DFT results

Al₆ScY₂ (space group P6/mmm) was studied in PET-OMAD-S (machine-learned potential), where its elastic constant C44 equals 71.77 GPa, its ν_VRH equals 0.188, its longitudinal sound speed in the polycrystalline material equals 6.436 km s⁻¹, its polycrystalline shear wave velocity equals 3.989 km s⁻¹ and its Debye temperature ΘD from the average sound velocity equals 485.9 K.

MgPtAgIn (space group F-43m) was studied in DFT (PBEsol) (remark: without LO-TO splitting), where its highest Γ-point phonon frequency equals 238 cm^-1.

AuBa₂Cu (space group P4/mmm) was studied in PET-MAD-S 1.6 (machine-learned potential), where its enthalpy of formation equals -0.36 eV per atom.

Within r2SCAN meta-GGA, NPTi₂ (space group P6₃/mmc) is found to have a lattice parameter along the a axis of 3.156 Å, a cell length c of 11.26 Å, a density of 4.814 g/cm³ and a mean nearest-neighbor separation of 2.225 Å.

WPt2Cu (space group P4/mmm) (+0.75% biaxial strain in the (100) plane) was studied in r2SCAN meta-GGA, where its mean atomic volume equals 14.5 A^3/atom.

Within DFT-LDA, N₄NbVZr₂ (space group P3m1) is found to have a mean atomic volume of 10.5 A^3/atom.

Within AM05, strontium aluminate (space group P2₁/m) is found to have a mean atomic volume of 11.1 A^3/atom. Experiment gives SrAl2O4 (P21) a volume of 13.71 Å³/atom (diffraction).

Mo₉Ta₂Ti (space group Immm) was studied in HSE12s, where its computed energy band gap equals 0.00 eV.

Fe3Si (space group Fm-3m) (-2.4% uniaxial strain along [001]) was studied in r2SCAN meta-GGA, where its lowest optical-branch frequency at the BZ center (negative for an imaginary mode) equals 235.5 cm^-1.

Within r2SCAN meta-GGA, rhombohedral double perovskite Ba₂BiO₆Ta (under an applied pressure of 5 GPa) is found to have a volumetric change of -3.358 %.

Within DFT (PBEsol), HfSn2PtS8 (space group C2/m) (-3% biaxial strain in the (100) plane) is found to have a mean atomic volume of 21.3 A^3/atom.

Within DFT (PBEsol), Hf₂Pt₉Ti (space group P3̄m1) (ε_biax = -1.5% in the (0001) plane) (remark: without LO-TO splitting) is found to have a highest Γ-point phonon frequency of 204 cm^-1.

Cl₂HgMn (space group C2/m) was studied in r2SCAN meta-GGA, where its directionally averaged hole effective mass (harmonic mean) equals 0.799 m_0, its Voigt–Reuss–Hill shear modulus equals 6.71 GPa, its Hill Young's modulus EH equals 17.22 GPa, its largest atomic spin magnetic moment equals 4.556 Bohr magnetons, its ν_VRH equals 0.283 and its longitudinal sound speed in the polycrystalline material equals 2.107 km s⁻¹.

ZrSiC2 (space group P3m1) was studied in PET-OMat-S+D3(BJ) (machine-learned potential), where its mean atomic volume equals 13.3 A^3/atom.

Within DFT-LDA, B19 TiAu (space group Pmma) (+0.5% biaxial strain in the (001) plane) is found to have a net spin moment of 0.23 μB/atom.

Within r2SCAN meta-GGA, ZrPd2Zn3 (space group P4mm) is found to have a mean atomic volume of 15.5 A^3/atom.

N₆Ti₅Zr (space group P4/mmm) was studied in DFT (PBEsol), where its computed energy band gap equals 0.00 eV.

Within r2SCAN meta-GGA, zinc hexafluorotitanate (space group C2/m) is found to have an enthalpy of formation of -3.28 eV per atom.

Within BLYP+U+SOC, MgO₂Sr (space group P3₁21) is found to have a computed energy band gap of 3.51 eV.

GaMgPt₂ (space group P4/mmm) was studied in DFT (PBEsol), where its (ρλ)_avg over directions equals 12.82 10⁻¹⁶ Ω m², its bulk resistivity × MFP, basal plane equals 13.35 10⁻¹⁶ Ω m², its ρ0λ along c equals 11.87 10⁻¹⁶ Ω m², its ν_VRH equals 0.336, its longitudinal sound speed in the polycrystalline material equals 4.205 km s⁻¹ and its polycrystalline shear wave velocity equals 2.089 km s⁻¹.

Within SCAN+rVV10, As₂BaPd₂Sr (space group P3̄m1) is found to have a mean atomic volume of 24.4 A^3/atom.

Within r2SCAN meta-GGA, Sr3Ca3CoCu2Al3 (space group Cm) is found to have a computed energy band gap of 0.00 eV.

Within MS0, AlGa₅In₂N₈ (space group P3m1) is found to have an enthalpy of formation of -0.44 eV per atom.

Within SevenNet-0 (machine-learned potential), YbCo2 (space group Fd-3m) (+1% biaxial strain in the (001) plane) (remark: without LO-TO splitting) is found to have a highest Γ-point phonon frequency of 202 cm^-1.